Computed values

orthorhombic YNiC$_2$ [Amm2, orthorhombic] (under biaxial strain of -2% in the (001) plane) was studied in DFT-PBEsol, where its density of states within about 0.2 eV of the Fermi level equals 0.354 states/eV per atom, its mean Fermi velocity equals 3.342 10⁵ m/s, its energy relative to the unstrained cell equals 9.174 meV/atom and its mean in-plane stress, positive in tension equals -6.253 GPa. orthorhombic TaTi$_3$Si$_2$Ge$_2$ [Pmmm, orthorhombic] was studied in DFT-PBE, where its formation energy equals -0.39 eV per atom. Within DFT (LDA), cubic lithium barium fluoride [Pm$\bar{3}$m, cubic] (+4.5% [110]/[001] shear strain) is found to have a computed smallest direct gap of 6.463 eV. When unstrained LiBaF3 (Pm-3m) is measured, the band gap is 9.8 eV. monoclinic W$_6$C$_5$ [C2/m, monoclinic] (+1% strain applied along the [100] axis) was studied in DFT (LDA), where its lattice constant a equals 5.300 Å, its lattice constant b equals 9.066 Å, its lattice constant c equals 5.215 Å, its density equals 16.35 g/cm³, its mean distance to the nearest neighbour equals 2.135 Å and its shortest distance from W to its first shell of neighbours equals 2.113 Å. Within DFT-PBEsol, an atomically thin sheet of GaInSb$_2$Te$_6$ (remark: doubtful) is found to have an ionization potential of 4.71 eV. Within DFT-HSE06, cubic LaGeAlTiO$_6$ [F$\bar{4}$3m, cubic] is found to have a computed smallest direct gap of 4.260 eV. Within DFT-HSE06, rhombohedral Mg$_2$AsCl [R3m, rhombohedral] is found to have a computed smallest direct gap of 0.680 eV. Sn2GeSi [P3m1] was studied in r2SCAN+rVV10 (remark: doubtful: it includes the strain energy of another functional's geometry), where its formation energy equals 0.13 eV per atom. Within DFT-r2SCAN, monoclinic potassium tetrachloroferrate(III) [P2$_1$/c, monoclinic] (ferromagnetic (010) planes stacked antiferromagnetically) is found to have a net magnetic moment of 0.00 μB per atom. Within DFT-PBE, tetragonal Ba$_3$Sn$_2$O$_7$ [I4/mmm, tetragonal] is found to have a mean electron effective mass of 0.35 electron masses. tetragonal CrMn$_2$ScN [P4/mmm, tetragonal] was studied in DFT-PBE, where its density of states within about 0.2 eV of the Fermi level equals 0.774 states/eV per atom, its spin polarisation near the Fermi level equals -22.43 % and its largest spin moment on one atom equals 1.532 μB. cubic AuLiGa [F$\bar{4}$3m, cubic] was studied in DFT (LDA), where its lowest optical phonon at the zone centre (negative if imaginary) equals 158.8 cm⁻¹. La2NiInSb4 [P-4m2] was studied in DFT-PBE, where its volume equals 26.5 Å³ per atom. Within DFT-PBE, orthorhombic sodium nitrite [Imm2, orthorhombic] (+1% strain applied along the [010] axis) is found to have a longest distance from N to its first shell of neighbours of 1.273 Å and a mean transverse strain of -0.310 %. Within DFT-PBE, PbSiGe2 [P1] is found to have a volume of 27.0 Å³ per atom. Within DFT-r2SCAN, matlockite-type BaFI [P4/nmm, tetragonal] is found to have a density of 5.364 g/cm³, a mean distance to the nearest neighbour of 2.997 Å, a lattice constant a of 4.671 Å and a mean distance from the I site to its 9 nearest neighbours of 3.647 Å. Measurements on BaFI (P4/nmm) find a = 4.654 Å. Measurements on BaFI (P4/nmm) find a density of 5.45 g/cm³ (Eu-doped). Within DFT-PBEsol, Y$_2$CdS$_4$ thiospinel ((001) plane strained biaxially by +1%, remaining dimensions unchanged) is found to have a hole mass (harmonic mean over directions) of 0.490 m_e, an energy relative to the unstrained cell of 2.226 meV/atom and a mean in-plane stress, positive in tension of 1.420 GPa. Within DFT-PBE, hexagonal Zn$_2$InGaO$_5$ [P6$_3$/mmc, hexagonal] (under biaxial strain of +3% in the (0001) plane) is found to have a hole mass (harmonic mean over directions) of 3.008 m_e, an energy relative to the unstrained cell of 14.45 meV/atom and a mean in-plane stress, positive in tension of 6.100 GPa. Within DFT-r2SCAN, TiVO3 [R3c] is found to have a net magnetic moment of 0.00 μB per atom. Within DFT-PBEsol, WC-type molybdenum mononitride (under biaxial strain of -3% in the (10$\bar{1}$0) plane) is found to have a volume of 9.5 Å³ per atom. In experiments on unstrained MoN (P63mc), the volume is 10.01 Å³/atom (diffraction). orthorhombic FeCo$_2$Ni [Pmm2, orthorhombic] was studied in MACE-MPA-0 (machine-learned potential), where its volume equals 11.2 Å³ per atom. Within DFT-PBEsol, SrMnOTe [Cmcm] is found to have a net magnetic moment of 0.93 μB per atom. 2H-silicon carbide [P6$_3$mc, hexagonal] (under biaxial strain of -0.8% in the (10$\bar{1}$0) plane) was studied in PBE+D3, where its hole mass (harmonic mean over directions) equals 0.746 m_e, its energy relative to the unstrained cell equals 2.354 meV/atom and its mean in-plane stress, positive in tension equals -4.508 GPa. When unstrained SiC (α, hexagonal, P63mc) is measured, the hole mass is 1 m_e. orthorhombic Rb$_2$Pd$_3$Te$_4$ [Fddd, orthorhombic] was studied in MACE-MPA-0 (machine-learned potential), where its bulk modulus equals 18 GPa. Within r2SCAN+D3(BJ), trigonal VSnS$_2$Se$_2$ [P3m1, trigonal] (under biaxial strain of +1.6% in the (0001) plane) is found to have a strain normal to the (0001) plane of -1.585 %. tetragonal EuIr$_4$In$_2$Si$_4$ [I$\bar{4}$2m, tetragonal] was studied in PBE+U, where its lattice constant a equals 6.975 Å and its lattice constant c equals 8.365 Å. Within DFT-PBE, tetragonal vanadium dioxide [I4/m, tetragonal] (in the ferromagnetic phase) is found to have a volume of 12.2 Å³ per atom. In the lab, VO2 (P21/c) shows a volume of 9.79 Å³/atom (diffraction). tetragonal CsBa$_2$Br$_5$ [I4/mcm, tetragonal] (using the CsPb$_2$Br$_5$ cell parameters) was studied in DFT (LDA), where its computed band gap equals 3.91 eV. Within DFT-PBE, Cd2AsCl [P3m1] (+2.4% biaxial strain in the (0001) plane) is found to have an energy relative to the unstrained cell of 7.679 meV/atom and a mean in-plane stress, positive in tension of 1.681 GPa. HfIr2NiSi4 [Pm] was studied in PET-OMat-S (machine-learned potential), where its shear modulus (Hill average) equals 38.91 GPa, its Young's modulus (Hill average) equals 108.2 GPa, its Poisson's ratio (Hill average) equals 0.391, its longitudinal speed of sound in a polycrystal equals 4.645 km/s, its transverse speed of sound in a polycrystal equals 1.969 km/s and its elastic Debye temperature equals 267.6 K. A sheet of Pb2SSe (+1% uniaxial strain in its plane, at right angles to a shortest lattice vector) was studied in DFT-PBEsol (remark: doubtful), where its energy relative to the unstrained cell equals 0.517 meV/atom and its uniaxial stress, positive in tension equals 0.324 N/m. Within PBE+D3(BJ), triclinic SbPF$_{10}$ [P$\bar{1}$, triclinic] is found to have a mean electron effective mass of 1.25 electron masses.